BaSbBr [Pnma]; vdW-DF3-opt2; theoretical band gap 0.71 eV
arsenic selenide (As2Se3) [P-3m1]; r2SCAN+rVV10; energy of formation -0.10 eV per atom [expt.: As2Se3 (phase not stated): formation enthalpy = -24.5 kcal/mol (298 K)]
BC2N [R3m]; r2SCANh; theoretical least direct gap 7.13 eV; density 3.51 g/cm³; energy above competing phases 269 meV/atom
Y6CoBi2 [P-62m]; LDA; density 7.23 g/cm³; states at Fermi level 1.36 per eV per atom
LiCrF4 [I4_1md]; r2SCAN+U; density 3.59 g/cm³; energy above competing phases -6 meV/atom
CsTaTe3 [Ima2]; r2SCAN; ratio of the density of states at the Fermi level to its mean on the emptier side 0.32; mean density of states on the emptier side 0.64 per eV per atom
BaPdF4 [I4/mcm]; r2SCAN; net moment 0.00 μB per atom
hafnium oxydifluoride (HfOF2) [Pca2_1]; PBE; volume 13.7 Å³ per atom
calcium plumbate (Ca2PbO4) [Pbam]; r2SCAN; net moment 0.00 μB per atom
CsCeYbF6 [F-43m]; r2SCAN+U; net moment 0.11 μB per atom
Ge2As2Te5 [P-3m1]; r2SCAN+D4; density 6.06 g/cm³; energy above competing phases 18 meV/atom; states at Fermi level 0.06 per eV per atom [expt.: density = 6.3 g/cm³ (trigonal, X-ray density)]
GdScS3 [Pnma]; r2SCAN; shear modulus 39 GPa; Young's modulus 100 GPa
tin monoxide (SnO) [P6_3/m]; PBE; energy of formation -1.14 eV per atom [expt.: SnO (romarchite, P4/nmm): formation enthalpy = -285.8 kJ/mol]
LiTiO2 [I4_1/amd]; r2SCAN; density 4.18 g/cm³; energy above competing phases -18 meV/atom; cohesive energy 5.86 eV/atom; states at Fermi level 0.26 per eV per atom [expt.: LiTiO2 (Fm-3m): density = 3.8 g/cm³ (powder, cubic, disordered Li and Ti)]
CrTeBr [I4_1md]; r2SCAN+rVV10; net moment 1.00 μB per atom
FeSbF8 [C2/m]; r2SCAN; largest atomic moment 3.79 μB; magnetisation 0.00 T; lead of parallel spins over the best other order -3 meV per magnetic atom
Na2Cu2ZrS4 [C2/m]; r2SCAN; volume 18.5 Å³ per atom
alpha-lithium aluminum oxide [R-3m]; G0W0 with the Bethe-Salpeter equation (from r2SCAN) (remark: estimated for the indirect exciton, with the direct one at 9.45 eV); theoretical optical gap by G0W0 and the Bethe-Salpeter equation 9.34 eV
RbMn2I5 [C2]; r2SCAN; energy of formation -1.01 eV per atom
CsMnCl3 [P63/mmc]; r2SCAN+U; volume 29.2 Å³ per atom [expt.: CsMnCl3 (R3m): volume = 28.11 Å³/atom (diffraction)]
RbLi2InBr4 [Amm2]; r2SCAN+rVV10; volume 29.7 Å³ per atom
RbCo2O3 [Cc]; r2SCAN+U; largest atomic moment 2.72 μB; magnetisation 0.13 T; lead of parallel spins over the best other order -133 meV per magnetic atom
Ti4CCl4 [P2/m]; r2SCAN+D4; energy of formation -1.48 eV per atom
CsCu5S3 [Pmma]; PBE; density 5.22 g/cm³; energy above competing phases 35 meV/atom; cohesive energy 3.44 eV/atom